Simulation summary

- anti-CdCl2-type yttrium hypocarbide: r2SCAN meta-GGA a-axis lattice constant 3.618 angstrom, unit cell dimension c 18.39 angstrom [experiment: a = 3.625, c = 17.964 Å (diffraction)]
- PdNi5Se8 (palladium nickel selenide) [I-4m2]: r2SCAN meta-GGA a-axis lattice constant 7.103 angstrom, unit cell dimension c 10.04 angstrom
- intermetallic BaMnAl3 [Pm-3m], Ca_Ba, 1 in 8: r2SCAN meta-GGA a-axis lattice constant 4.736 angstrom, doped-site bond distance d_avg, averaged over the 12 nearest neighbours 3.286 angstrom, volumetric strain based on volume per atom -1.308 %
- Sr3Ga8 [C2/m], Si substituting for Ga (site 2 of 4), 1 in 24: r2SCAN meta-GGA a-axis lattice constant 6.301 angstrom, b-axis lattice constant 25.68 angstrom, unit cell dimension c 4.316 angstrom, doped-site bond distance d_avg, averaged over the 3 nearest neighbours 2.462 angstrom, volumetric strain based on volume per atom -0.606 %